Calculated properties

The (010) surface of C54 TiSi2 [Fddd] (6.2 Å film) was studied in revPBE (remark: doubtful: it includes the strain energy of another functional's geometry), where its specific surface energy equals 1.73 J/m^2.
FeCrTe$_{2}$ [No. 156] was studied in DFT-PBEsol, where its DOS within ~0.4 eV of E$_{F}$ equals 0.888 states/eV per atom, its spin polarization P close to the Fermi level equals -7.45 % and its maximum site-projected spin moment equals 3.440 μB.
Within DFT (LDA), a Ge-on-As substitution (GeAs) in CuPt-type GaAs$_{0.5}$Sb$_{0.5}$ (1 out of 7) (remark: doubtful: it includes the strain energy of another functional's geometry) is found to have an energy of substitution of 0.66 eV.
Neutral interstitial H ($\mathrm{H_{i}}$) in GaP (periodic cell with 32 atoms) was studied in AM05 (remark: doubtful: the moment doesn't fit the electron count, so bands are partly filled on this k-mesh), where its theoretical widest gap in the density of states around E$_{F}$ equals 1.070 eV and its theoretical HOMO-LUMO gap equals 0.000 eV. As measured, GaP (F-43m) has a band gap of 2.25 eV (p-type).
A P-on-N substitution (PN) (next to 2 Hf and 4 Zr) in ordered Hf$_{0.25}$Zr$_{0.75}$N [No. 65] (6.25% P doping) was studied in DFT-PBEsol, where its DOS within ~0.4 eV of E$_{F}$ equals 0.320 states/eV per atom.
Within DFT-PBEsol, a (001) slab of orthorhombic NiGe (t$_{film}$ = 5.7 Å) is found to have a ⟨d$_{NN}$⟩ of 2.318 Å, a film thickness t from the outermost nuclear positions of 4.420 Å and a min. internuclear distance of 2.303 Å.
A (100) slab of Bi$_{2}$Pt [No. 139] (t$_{film}$ = 10.2 Å) was studied in WC, where its theoretical E$_{gap}$ equals 0.00 eV. In experiments on bulk Bi2Pt (Pa-3), the band gap is 0 eV (a metal, no gap).
A neutral vacancy on the Li sublattice (VLi) in AlAg$_{2}$Li [No. 225] (32-atom supercell, referenced to the pure elements) was studied in PET-OMat-S (machine-learned potential), where its ΔE$_{f}$ equals 1.30 eV.
ordered Al$_{0.3}$In$_{0.5}$Ga$_{0.2}$As$_{0.4}$Sb$_{0.6}$ [No. 6] was studied in PET-MAD-S 1.6 (machine-learned potential), where its isotropic aggregate V$_{P}$ equals 4.073 km s⁻¹, its speed of sound (shear waves, polycrystal) equals 2.242 km s⁻¹ and its Debye temperature Θ$_{D}$ from the average sound velocity equals 241.2 K.
A neutral vacancy on the Mo sublattice (VMo) (next to 6 S) in ordered Mo$_{0.5}$W$_{0.5}$S$_{1.5}$Se$_{0.5}$ [No. 156] (periodic cell with 36 atoms) was studied in r2SCAN+D3(BJ) (remark: doubtful: the moment doesn't fit the electron count, so bands are partly filled on this k-mesh), where its total spin moment m$_{s}$ of the cell equals 1.362 μB and its maximum site-projected spin moment equals 0.153 μB.
Within DFT-PBEsol, AlGa$_{2}$PAs$_{2}$ [No. 119] is found to have a conduction-band effective mass of 0.08 m₀.
A (11$\bar{2}$0) slab of Hf$_{4}$C$_{3}$N [No. 166] (t$_{film}$ = 6.5 Å) was studied in DFT-PBE, where its work function equals 3.24 eV.
AlInNSb [No. 156] was studied in DFT-r2SCAN (remark: doubtful), where its ⟨v$_{F}$⟩ equals 4.559 10⁵ m/s.
Within PBE+D3, a (110) slab of cubic AlP (t$_{film}$ = 11.7 Å) is found to have an ionization potential of 5.72 eV.
Ti2SnO6 [C222] was studied in DFT-HSE06, where its theoretical E$_{gap}$ equals 5.02 eV.
zinc-blende GaN [F-43m] was studied in PBE0@PBE, where its theoretical smallest direct gap equals 3.670 eV. Experiment gives it a band gap of 3.27 eV (zinc-blende, approximate value).